First-principles data

Crystal  Space group  System  Method  Remark  Mean atomic volume [Å³ per atom]  experimental value
trigonal Ba₃TaTi₂O₉  P3̄m1  -  r2SCAN  -  13.2  -
elpasolite Cs₂NaSmCl₆  -  at 2 gigapascals  MACE-MPA-0 (machine-learned potential)  -  30.6  -
monoclinic RbKLiP  P2₁/m  -  r2SCAN  -  29.9  -
monoclinic In₂Al₃AsSb₄  Cm  -  PBEsol  -  29.9  -
C2H4N2S2  P21/c  -  r2SCAN+D4  -  12.3  -
monoclinic B₄N₂PSb  Cm  -  rev-vdW-DF2  -  11.4  -
triclinic C₆H₄F₈N₂O₆  P1̄  -  r2SCAN+D3(BJ)  -  10.5  volume 11.69 Å³/atom (293 K, diffraction)
Pb6S2SeTe3  C2/m  +0.75% biaxial strain in the (001) plane  SevenNet-0 (machine-learned potential)  -  31.9  -
LuPdAl  Pnma  -  HSE06  -  19.1  -
SrIr2O6  P-31m  -  MACE-MPA-0 (machine-learned potential)  -  14.6  -
C7H4Br2O  P21  -  vdW-DF3-opt1  -  12.6  -
tetragonal BaAu₃Ga  I4mm  -  MACE-MPA-0 (machine-learned potential)  -  24.4  -
trigonal LiGaSTe  P3m1  -  rev-vdW-DF2  -  22.6  -
tetragonal MgPbSe₂  I4̄2d  -  HSE06  -  32.5  -
tetragonal WGe₂ (tungsten digermanide)  I4/mmm  (001) in-plane biaxial strain of +3.6%  HSE06  -  15.8  -
monoclinic Sn₅TeSe₄  C2/m  at 3 gigapascals  r2SCAN  -  26.8  -
trigonal Au₄In₃Sb₃  P3m1  -  SevenNet-l3i5 (machine-learned potential)  -  24.9  -
cubic Laves phase YCo2  Fd-3m  -1.6% biaxial strain in the (111) plane  PBEsol  -  14.3  unstrained YCo2 (Fd-3m): volume 15.65 Å³/atom (diffraction)
brookite titanium(IV) oxide  Pbca  uniaxial strain ∥ [100]: +0.75%  r2SCAN  -  10.8  unstrained TiO2 (Pbca): volume 10.72 Å³/atom (diffraction)
rhombohedral PbSnO₃ (lead metastannate)  R3̄  -  HSE06  doubtful: it relaxed to a cell whose proportions differ from the given one's by over 8%  18.7  PbSnO3 (Fd-3m): volume 15.39 Å³/atom (diffraction)
monoclinic Ge₆Se₅Te  C2/m  at 4 gigapascals  BEEF-vdW  -  22.7  -
tetragonal Au₂CuSnTe₄  I4̄2m  -  HSE06  -  30.4  -
Ga4NPAs2  P-4m2  -  PBEsol  -  18.8  -
rhombohedral CS₁₄  R3̄m  at 8 gigapascals  rVV10  -  19.5  CS14 (R-3m) at ambient pressure: volume 25.30 Å³/atom (diffraction)
hexagonal YOF (yttrium oxide fluoride)  P6₃/mmc  -  r2SCAN  -  13.7  YOF (R-3m): volume 13.10 Å³/atom (diffraction)
orthorhombic Au₂SiSe₂S  Cmc2₁  -  HSE06  doubtful: it relaxed to a cell whose proportions differ from the given one's by over 8%  29.1  -
orthorhombic MgCrMn₂B₄  Pmmm  -  PBEsol  -  8.9  -
tetragonal Ba₂ZrGeO₆  P4/mmm  P4/mmm site ordering, fraction of unlike pairs = 33%  rigid-ion Morse (force field)  -  13.5  -
trigonal GaAl₃N₂P₂  P3m1  (112̄0) in-plane biaxial strain of -1.5%  PBEsol  -  15.0  -
hexagonal Ti₆Ga₂P  P6̄2m  -  PET-OMat-S (machine-learned potential)  -  16.1  -
tetragonal PdCu₄  P4₂/m  (001) in-plane biaxial strain of -1.2%  MEAM (force field)  -  11.9  unstrained PdCu4 (P42/m): volume 12.44 Å³/atom (diffraction)
CoNiInSb  Pmma  -1.5% biaxial strain in the (100) plane  LDA  doubtful  16.0  -